Computed values

crystal  symmetry  system  functional  remark  top zone-centre optical mode [1/cm]  experimental value
LuYO3  P3m1, No. 156  -  MACE-MPA-0 (machine-learned potential)  without LO-TO splitting  493  -
HfZrF8  P2  -  PET-MAD-S 1.6+D3(BJ) (machine-learned potential)  without LO-TO splitting  570  -
wurtzite AlN  P6_3mc, No. 186  [11-20] axis strained uniaxially by -0.75%  PBEsol  without LO-TO splitting  717  AlN (F-43m): highest zone-centre phonon = 646 cm⁻¹ (film, infrared spectroscopic ellipsometry)
CsCl-type CsAu  -  [001] axis strained uniaxially by +2.4%  PBE  without LO-TO splitting  46  -
LiInTe2  P-4m2, No. 115  -  PET-OMat-S (machine-learned potential)  without LO-TO splitting  302  -
MgGa2GeN4  I-4, No. 82  (110)-plane biaxial strain: +3%  PBEsol  without LO-TO splitting  662  -
wurtzite GaAs  P63mc  -2% biaxial strain in the (10-10) plane  GFN1-xTB (tight binding)  without LO-TO splitting  228  GaAs (P63mc): highest zone-centre phonon = 267 cm⁻¹ (nanostructure, Raman scattering at room temperature)
AgF  Pm-3m  +2% biaxial strain in the (001) plane  PBEsol  without LO-TO splitting  149  unstrained AgF (NaCl structure, Fm-3m): zone-centre TO phonon = 5.1 THz, or 170 cm⁻¹
hcp Mg  -  -  PBE  without LO-TO splitting  258  highest zone-centre phonon = 7.23 THz (hcp, 290 K, Γ3+ mode, from force-constant fit to measured phonon data)
Zn2SSe  R3m, No. 160  -  PBEsol  without LO-TO splitting  301  -
InScN2  P3m1, No. 156  in the InAlN2 lattice  LDA  without LO-TO splitting  701  -
ZrW3N4  C2/m, No. 12  -  PBEsol  without LO-TO splitting  646  -
ThTiB4  Cmmm, No. 65  -  r²SCAN  without LO-TO splitting  838  -
NiTi2  Fm-3m  -  RPBE  without LO-TO splitting  245  -
Lu2Si3N4O3  P-42_1m, No. 113  -  r²SCAN  without LO-TO splitting  1090  -
CuGaOS  P3m1, No. 156  -  PBEsol  without LO-TO splitting  362  -